DFT results

HISS gives zircon GdVO₄ (remark: doubtful) a hole mass (harmonic mean over directions) of 5.095 m_e.

HSE06 hybrid DFT gives 2H-GaP a lattice constant a of 3.853 Å, a lattice constant c of 6.347 Å, a density of 4.098 g/cm³, a mean distance to the nearest neighbour of 2.364 Å and a mean distance from P to its 4 nearest neighbours of 2.366 Å. In experiments on GaP (F-43m), the density is 4.125 g/cm³ (polycrystal, bulk density). In experiments on GaP (P63mc), a = 3.839, c = 6.34 Å (nanostructure, powder X-ray diffraction).

r2SCAN meta-GGA predicts that TaNbAsP (Cm) (SL with (m, n) = (1, 1)) has a mean distance from Nb to its 6 nearest neighbours of 2.582 Å and a mean distance from Ta to its 6 nearest neighbours of 2.579 Å.

r2SCAN meta-GGA gives ZrGe2 (Fddd) a density of 7.242 g/cm³, a mean distance to the nearest neighbour of 2.731 Å, a lattice constant a of 5.276 Å, a lattice constant b of 8.991 Å, a lattice constant c of 9.144 Å and a mean distance from Zr to its 10 nearest neighbours of 2.916 Å.

LAK gives Pb₃SnTe₄ (C2/m) (remark: doubtful: it includes the strain energy of another functional's geometry) a formation energy of -0.38 eV per atom.

r2SCAN meta-GGA gives Ga₂AlInO₄ (R3̄m) (SL with (m, n) = (2, 2)) a volume of 12.1 Å³ per atom.

PET-OMat-S (machine-learned potential) gives LaAg₂AlIn (I4mm) (SL with (m, n) = (1, 1)) a bulk modulus of 67 GPa.

DFT (PBEsol) gives In4HgSeTeS (P2/m) (1 + 1 superlattice) a volume of 25.2 Å³ per atom.

r2SCAN+rVV10 gives HfTiRhAu₃ (P4mm) (SL with (m, n) = (1, 1)) a density of states within about 0.4 eV of the Fermi level of 0.575 states/eV per atom.

r2SCAN meta-GGA predicts that Pt3Al (Pm-3m) has a lattice constant a of 3.891 Å, a density of 17.26 g/cm³, a mean distance to the nearest neighbour of 2.751 Å and a mean distance from Al to its 12 nearest neighbours of 2.751 Å. Measurements on it find a = 3.876 Å (Cu3Au type). Measurements on Pt3Al (phase not stated) find a density of 17.453 g/cm³ (X-ray).

MACE-MPA-0 (machine-learned potential) gives AgCuCdSnSe₂S₂ (C2) (SL with (m, n) = (1, 1)) a bulk modulus of 48 GPa.

DFT (PBEsol) gives BaInSnH (P3m1) a volume of 25.5 Å³ per atom.

TM predicts that GeInBiSe (P3m1) (remark: doubtful: the result may owe much to the strain of another method's geometry) has a computed band gap of 0.38 eV.

DFT-LDA predicts that TaRuSi (P-6m2) (remark: doubtful: it includes the strain energy of another functional's geometry) has a formation energy of -0.53 eV per atom.

rev-vdW-DF2 predicts that W₂HfVS₈ (Pma2) (SL with (m, n) = (2, 2)) has a volume of 18.7 Å³ per atom.

PET-OMat-S (machine-learned potential) gives Cr₄Ga (I4/m) a bulk modulus of 196 GPa.

vdW-DF2 predicts that CrFe2Co (I-4m2) has a magnetic moment of 0.13 μB per atom.

MS-B86bl predicts that Sr2AgPdAu8 (P-6m2) (1 + 1 superlattice) (remark: doubtful: it includes the strain energy of another functional's geometry) has a formation energy of -0.48 eV per atom.

r2SCAN meta-GGA gives CaPd₂GeSi (P4/nmm) a volume of 18.1 Å³ per atom.

r2SCAN meta-GGA predicts that BaAg₂Pd (Cmcm) has a volume of 24.9 Å³ per atom.

HISS predicts that Sr₂FeCuO₄ (C2/m) (SL with (m, n) = (2, 2)) (remark: not the ground state) has a largest spin moment on one atom of 2.676 μB.

DFT (PBEsol) predicts that Al₆BiSbTe₄ (P4/mmm) (SL with (m, n) = (1, 1)) has a formation energy of -0.14 eV per atom.

MACE-MPA-0 (machine-learned potential) gives Mn₂CoRhZn₄ (P4/mmm) (SL with (m, n) = (1, 1)) a volume of 13.6 Å³ per atom.

HSE06+BSE gives Y2C3N6 (C2/m) a binding energy of the lowest direct exciton of 0.812 eV, an energy of the lowest bright exciton of 2.974 eV, a reflectance at 589 nm of 14.05 % and a refractive index at 589 nm of 2.199.